- scheelite-type lutetium orthovanadate in I4$_1$/a, -1.2% (110) biaxial strain: TPSSh calculated smallest direct gap 3.503 eV; vs expt.: unstrained LuVO4 (I41/amd): band gap 3.79 eV (normal-incidence reflectance maximum)
- Al$_4$NP$_2$As in R3m, in the Ga$_4$NP$_2$As lattice: r²SCAN0 calculated smallest direct gap 1.528 eV
- Cs$_2$TeO$_4$ (cesium tellurate) in I$\bar{4}$2m: HSE06 hybrid DFT calculated smallest direct gap 4.896 eV
- Li$_{10}$N$_3$Br in P$\bar{6}$m2, +2% (0001) biaxial strain: HSE06 hybrid DFT calculated smallest direct gap 2.812 eV, strain energy per atom 3.396 meV/atom, mean in-plane stress (negative in compression) 2.349 GPa
- GaN (gallium(III) nitride): DFT-LDA calculated smallest direct gap 1.952 eV; vs expt.: band gap 3.39 eV (wurtzite, 298 K)
- BaSr$_2$Ga$_4$O$_9$ in R32, in the BaSr$_2$In$_4$O$_9$ lattice: HLE17 calculated smallest direct gap 1.345 eV
- ZrSe2 in R-3m, -0.75% biaxial strain in the (0001) plane: rev-vdW-DF2 (remark: doubtful: the gap is so narrow that the bands may be crossed or inverted) calculated smallest direct gap 1.001 eV; vs expt.: unstrained ZrSe2 (P-3m1): smallest direct gap 1.61 eV
- Sr$_2$AuP in R3m: optB88-vdW calculated smallest direct gap 0.531 eV
- Pb2ScNbO6 in P4/mmm: r2SCAN meta-GGA calculated smallest direct gap 1.793 eV; vs expt.: Pb2ScNbO6 (alloy, Pm-3m): band gap 3.2 eV (optical absorption edge)
- AgP2 in P21/c, +2% biaxial strain in the (100) plane, other dimensions held: GGA-PBEsol calculated smallest direct gap 0.637 eV
- ordered Mg$_{0.5}$Zn$_{0.5}$O in C222: HSE06 hybrid DFT calculated smallest direct gap 3.735 eV; vs expt.: Mg0.5Zn0.5O (alloy, P63mc): band gap 4.5 eV (film)
- BaGeO$_3$ (barium germanate) in R$\bar{3}$, -0.5% (11$\bar{2}$0) biaxial strain: r²SCAN+D3(BJ) calculated smallest direct gap 4.331 eV
- zincblende cadmium selenide, -1.2% (110) biaxial strain: PBEsol+D3(BJ) calculated smallest direct gap 0.512 eV; vs expt.: unstrained CdSe (zincblende, F-43m): band gap 1.7 eV (300 K)
- Au$_2$SiSe$_3$ in Cmc2$_1$: DD-r²SCANH calculated smallest direct gap 2.696 eV
- Bi$_2$Sb$_4$O$_8$Se in P$\bar{1}$: HSE06 hybrid DFT calculated smallest direct gap 2.768 eV
- ordered Mg$_{0.75}$Zn$_{0.25}$O in Pmm2, -1.5% (001) biaxial strain: mBJ calculated smallest direct gap 4.881 eV
- fluorite-type strontium chloride, +1.2% (111) biaxial strain: GW (G₀W₀@LDA) calculated smallest direct gap 7.892 eV; vs expt.: unstrained SrCl2 (Fm-3m): band gap 7.5 eV (Cl K and L2)
- Li$_2$Ca$_2$SbBi in P$\bar{6}$m2: PBE0 calculated smallest direct gap 2.236 eV
- NaInSTe in Cc: DD-r²SCANH calculated smallest direct gap 3.030 eV
- NH$_4$At in Imm2: DFT-LDA calculated smallest direct gap 3.315 eV
- AgZn$_3$InO$_5$ in P1: r²SCAN0 calculated smallest direct gap 2.428 eV
- In$_5$AlSb$_6$ in R3: HSEsol calculated smallest direct gap 0.467 eV
- SrInClBr$_2$ in P2$_1$/m, +2.4% (001) biaxial strain: HSE12s calculated smallest direct gap 3.727 eV
- CdInGaTe$_2$S$_2$ in P1: PBE0 calculated smallest direct gap 2.538 eV
- Fr4ZnAs2 in R-3m, on the lattice of Fr4ZnP2: HSE06 hybrid DFT calculated smallest direct gap 1.247 eV
- Ca$_4$TeSeF$_4$ in Cmmm: HSE06 hybrid DFT calculated smallest direct gap 3.282 eV
- Co$_2$SbAsTe$_2$ in P2$_1$: SOGGA11-X calculated smallest direct gap 2.664 eV
- ordered Mg$_{0.75}$Zn$_{0.25}$Te in P$\bar{4}$3m, +3% (111) biaxial strain: HISS calculated smallest direct gap 2.765 eV
- TiSiC2 in P-4m2, at 4.5 GPa: WC calculated smallest direct gap 0.353 eV
- BaBiO2I in I4mm, +2.25% shear strain between [100] and [001]: M08-HX calculated smallest direct gap 5.834 eV
- WZ gallium(III) arsenide, +3% equibiaxial strain in (11$\bar{2}$0), other strain components zero: HSE06 hybrid DFT calculated smallest direct gap 0.637 eV, strain energy per atom 21.60 meV/atom, mean in-plane stress (negative in compression) 4.702 GPa; vs expt.: unstrained GaAs (zincblende, F-43m): band gap 1.43 eV
- SrSn$_2$Te$_3$ in P$\bar{3}$m1: B3PW91 calculated smallest direct gap 1.462 eV